r²SCAN predicts that Ba2CuAu [P63/mmc] has a formation energy of -0.40 eV/atom.
r2SCAN+U gives CuAgF4 [P-1] a largest atomic moment of 0.77 μB, a magnetisation of 0.00 T and a lead of parallel spins over the best other order of -33.7 meV per magnetic atom.
r2SCAN+U predicts that ScFeBi2O6 [Pc] has a bulk modulus of 94 GPa.
r²SCAN gives Si7P9H3 [P3] a density of 1.83 g/cm³, an energy above competing phases of 139 meV/atom and a cohesive energy of 3.70 eV/atom.
r2SCAN with the gap of HSE06, with independent particles gives FeTaAs [F-43m] a film's extinction coefficient k at 365 nm of 2.65 and a film's refractive index n at 365 nm of 6.08.
r2SCAN+rVV10 gives In2AgAsTe2 [I-4m2] a lattice thermal conductivity in its best direction at 300 K by the Boltzmann equation in r2SCAN of 2.31 W/(m K).
r²SCAN gives SnAs2 [C2/m] a shear modulus of 20 GPa and a Young's modulus of 50 GPa.
r2SCAN+rVV10 predicts that MgAl8O18N2 [P-3] has a shear modulus of 44 GPa and a Young's modulus of 112 GPa.
r2SCAN+rVV10 predicts that Th2BiTe3 [P-4m2] has a density of 9.43 g/cm³, an energy above competing phases of 108 meV/atom, a cohesive energy of 4.90 eV/atom and a states at Fermi level of 0.51 per eV per atom.
r2SCANh, of the electrons alone, at long wavelengths gives perovskite TiCaO3 [Pnma] a birefringence of 0.010 and a refractive index of 2.286. As measured, it has a size of the birefringence of 0.017 (perovskite, at 589 nm) and a refractive index of 2.403 (single crystal, at 589 nm).
r2SCAN, from the Fermi surface gives Ta4CuTe4 [Pbam] a mean plasma frequency of 2.03 eV.
Boltzmann equation in r2SCAN+rVV10 gives TaOBr2 [C2/m] a share of the lattice thermal conductivity that is tunnelling between modes at 300 K by the Boltzmann equation in r2SCAN of 2.00 %, a ratio of the lattice thermal conductivity in r2SCAN with dispersion forces at 300 K in the best direction to that in the worst of 14.8, a lattice thermal conductivity in its worst direction at 300 K by the Boltzmann equation in r2SCAN of 1.05 W/(m K), a mean width of the phonons, as a share of their frequency, in r2SCAN with dispersion forces at 300 K of 1.3 % and a mean lattice thermal conductivity at 300 K by the Boltzmann equation in r2SCAN of 9.30 W/(m K).
r²SCAN predicts that In2Ag3Sc [P6_3/mmc] has a formation energy of -0.20 eV/atom.
r²SCAN predicts that AlGaScN3 [Cc] has a volume of 11.9 Å³/atom.
r²SCAN gives LuSc7O4 [R3m] a largest atomic moment of 0.15 μB, a magnetisation of 0.00 T, a size of the spin polarisation at Fermi level of 4 % and a lead of parallel spins over the best other order of 10 meV per magnetic atom.
r2SCAN+U predicts that Cu2LaO4 [C2/m] has an energy above competing phases of 40 meV/atom.
r²SCAN predicts that Ca3Y2C10 [C2/m] has an energy above competing phases of 76 meV/atom and a states at Fermi level of 0.14 per eV per atom.
r²SCAN predicts that Pt2ZnO3 [I-4m2] (temperature: 300) has a lattice thermal conductivity along c at 300 K by the Boltzmann equation in r2SCAN of 16.36 W/(m K).
r²SCAN predicts that Ag10Pd5Rh2Hf3 [P4/mmm] has a net magnetic moment of 0.00 μB/atom.
Boltzmann equation in PET-MAD, on a structure that the potential relaxed and DFT didn't predicts that BaFe3NiAs12 [R-3] (temperature: 300, grain: 50) has a mean lattice thermal conductivity in grains of 50 nm at 300 K by the Boltzmann equation in a learned potential of 4.32 W/(m K).
r²SCAN predicts that In3Pt2Pd3 [Cmmm] has a density of 13.01 g/cm³, an energy above competing phases of 20 meV/atom, a cohesive energy of 4.40 eV/atom and a states at Fermi level of 0.35 per eV per atom.
r²SCAN gives RhSr2 [I4/mcm] a net magnetic moment of 0.00 μB/atom.
r²SCAN gives the AuAgNa4(1 0 0) surface [I422] a work function of 2.47 eV.
r²SCAN gives NaCl-type ScP a volume of 18.8 Å³/atom. Experiment gives it a volume of 18.74 Å³/atom (diffraction).
r²SCAN gives ReMoW3C5 [Pm] a volume of 10.3 Å³/atom.
r2SCAN+U with the gap of HSE06, with independent particles predicts that Co2CuO4 [I4_1/amd] has a film's extinction coefficient k at 248 nm of 1.19 and a film's refractive index n at 248 nm of 3.11.
DD-r2SCANH with spin-orbit coupling gives Cu2InGaO4 [P-3m1] an excess of the least direct gap over the band gap by DD-r2SCANH of 1.10 eV.
PBEsol gives ZrN [P6_3/mmc] a phonon-limited resistivity at 300 K along the best direction of 7.12 μΩ cm, a ratio of the highest to the lowest resistivity by direction of 3.69, a phonon-limited resistivity at 77 K by Ziman's formula of 0.94 μΩ cm, a rise of the phonon-limited resistivity with temperature at 300 K of 0.455 % per K, a Drude lifetime of the electrons at 300 K of 13.0 fs and a plasma energy in PBEsol of 5.20 eV. Experimentally, ZrN (Fm-3m) has a plasma energy of 7.66 eV (film, 295 K, Drude-Lorentz fit to published optical spectra).
r2SCAN with independent particles and HSE06's gap, at 589 nm predicts that Mo2Hg2O7 [P-1] has a birefringence at 589 nm, if that lies below the direct gap of 0.461 and a refractive index at 589 nm, if that lies below the direct gap of 2.53.
r²SCAN predicts that Ga7BN8 [Cm] has a net magnetic moment of 0.00 μB/atom.
r²SCAN gives Hf2Ta6MoSn3 [Cccm] a shear modulus of 42 GPa and a Young's modulus of 116 GPa.
r2SCAN+rVV10 predicts that Ga2Sn2Ge [I-4] has a volume of 27.3 Å³/atom.